We ran PET-OMat-S (machine-learned potential) on Ba2ZnTeO6 (Fm-3m, #225) and found that its bulk modulus is 113 GPa. When Ba2ZnTeO6 (12-layer polytype, R-3m) is measured, the bulk modulus is 108 GPa (powder, synchrotron X-ray diffraction in a diamond anvil cell with neon).
When TaW4CN4 (P-6m2) (+2% biaxial strain in the (0001) plane) is calculated with LDA (VWN), the computed band gap is 0.00 eV.
We ran SCAN on 2H-CuGaO2 (under biaxial strain of -1% in the (0001) plane) and found that its computed smallest direct gap is 1.955 eV. Experimentally, unstrained CuGaO2 (Pna21) has a band gap of 1.47 eV (powder, diffuse reflectance absorption edge).
When CsCl-type MnHg is calculated with GGA-PBEsol (remark: not the ground state), the density of states within about 0.2 eV of the Fermi level is 0.926 states/eV per atom, the mean Fermi velocity is 3.718 10⁵ m/s, the spin polarisation near the Fermi level is -63.05 % and the largest spin moment on one atom is 3.634 μB. In the lab, it shows an ordered moment of 3.7 μB (powder, for Mn, neutron diffraction).